With r²SCAN, we obtain for tetragonal ordered Hf₀.₅Zr₀.₅GeO₄ in I4̄ (biaxial ε_∥ = -3%, (001) plane) (remark: doubtful) a mean electron mass of 1.10 electron masses.

Calculations on zinc-blende GaAs in F-43m (at 3 GPa) with PBEsol yield a mean electron mass of 0.04 electron masses. As measured, GaAs (F-43m) at ambient pressure has an electron mass of 0.067 m_e (bulk).

Calculations on Sr2Fe2O5 in P4/mmm (no spin) with PBE yield a density of states within about 0.2 eV of the Fermi level of 1.532 states/eV per atom and an energy relative to the ferromagnetic start of 1064 meV per Fe atom.

With WC, we obtain for K2NiF4-type MnSr₂O₄ (remark: not the ground state; doubtful: it includes the strain energy of another functional's geometry) an energy of formation of -2.79 eV per atom.

With LDA, we obtain for tetragonal FeLiP in P4/nmm (uniaxial strain ∥ [110]: +3%) a density of states within about 0.2 eV of the Fermi level of 0.499 states/eV per atom.

With PBE, we obtain for orthorhombic ordered In₀.₅Al₀.₅As₀.₂₅P₀.₂₅Sb₀.₅ in Pmm2 ([100] axis strained by -4.5%, remaining dimensions unchanged) an energy relative to the unstrained cell of 18.01 meV/atom and a uniaxial stress, positive in tension of -4.463 GPa.

Calculations on SrHg2SnO5 in P3m1 with r2SCAN+D3(BJ) yield a density of 9.230 g/cm³, a mean distance to the nearest neighbour of 2.353 Å, a lattice constant a of 3.482 Å, a lattice constant c of 11.78 Å and a mean distance from the Sr site to its 6 nearest neighbours of 2.508 Å.

Calculations on Ni7Ge2Si2 in P3m1 with SevenNet-l3i5 (machine-learned potential) yield a volume of 12.0 Å³ per atom.

Calculations on GaAlAs2 in Cm (+1.6% uniaxial strain along [100]) with MACE-MPA-0+D3(BJ) (machine-learned potential) yield a volume of 23.0 Å³ per atom.

Calculations on monoclinic ordered MgIn₀.₅Al₁.₅O₄ in Cm (biaxial ε_∥ = -1.6%, (100) plane) with PBEsol yield a hole mass (harmonic mean over directions) of 3.849 m_e, an energy relative to the unstrained cell of 6.234 meV/atom and a mean in-plane stress, positive in tension of -5.889 GPa.

Calculations on trigonal Al₂V₃Ti₃C₄ in P3m1 with PBE yield an energy of formation of -0.69 eV per atom.

With HSE06, we obtain for monoclinic ordered Rb₀.₅K₀.₅H₂N in Pm (uniaxial strain ∥ [100]: -1.5%) a calculated smallest direct gap of 3.740 eV.

With MACE-MPA-0 (machine-learned potential), we obtain for rhombohedral ordered Ga₀.₅Al₀.₅As₀.₅Sb₀.₅ in R3m ((0001)-plane biaxial strain: +1.6%, cell clamped out of plane) an energy relative to the unstrained cell of 5.601 meV/atom and a mean in-plane stress, positive in tension of 2.042 GPa.

Calculations on PtNi3SiGe3 in Pm (-3% biaxial strain in the (001) plane) with MACE-MPA-0 (machine-learned potential) yield a volume of 13.8 Å³ per atom.

Calculations on monoclinic ordered HfGe₀.₅Si₀.₅O₄ in C2/m with r²SCAN yield an energy of formation of -3.01 eV per atom.

Calculations on α-Zr in P63/mmc with PBE yield a lowest optical phonon at the zone centre (negative if imaginary) of 76.43 cm⁻¹.

With PBEsol, we obtain for rhombohedral Al₃In₂Sc₂N₇ in R3m (biaxial ε_∥ = -1.5%, (0001) plane) a lattice constant a of 3.032 Å, a lattice constant c of 53.33 Å, a density of 5.848 g/cm³, a mean distance to the nearest neighbour of 2.132 Å, a shortest distance from Al to its first shell of neighbours of 2.067 Å and a longest distance from Al to its first shell of neighbours of 2.101 Å.

Calculations on As in C2/m with LDA yield a calculated band gap of 0.00 eV. In experiments on As (Cmce), the band gap is 0.29 eV (quoted from a scanning tunnelling study).

Calculations on rhombohedral scandium orthoaluminate (ScAlO₃) in R32 (uniaxial strain ∥ [0001]: +1%) with rev-vdW-DF2 yield a calculated band gap of 4.43 eV.

Calculations on monoclinic H₄CaMgO₄ in C2/m with LDA+U yield a calculated band gap of 4.17 eV.

Calculations on rhombohedral ordered Mg₀.₆₂₅Hg₀.₃₇₅S₀.₅Se₀.₅ in R3m with PET-OMat-S (machine-learned potential) yield a volume of 26.4 Å³ per atom.

Calculations on Hf5C2N3 in R-3m (-4.5% biaxial strain in the (0001) plane) with r²SCAN yield a density of states within about 0.2 eV of the Fermi level of 0.222 states/eV per atom.

Calculations on zinc-blende indium monoantimonide in F4̄3m with r²SCAN yield a density of 5.572 g/cm³, a mean distance to the nearest neighbour of 2.840 Å, a lattice constant a of 6.558 Å and a shortest distance from In to another atom of 2.840 Å. Measurements on InSb (F-43m) find a density of 5.7751 g/cm³ (zincblende, 300 K) and a = 6.478 Å (diffraction).

Calculations on L12 LuAl3 in Pm-3m (+1% biaxial strain in the (001) plane) with PET-OMAD-S (machine-learned potential) yield a lowest optical phonon at the zone centre (negative if imaginary) of 146.6 cm⁻¹.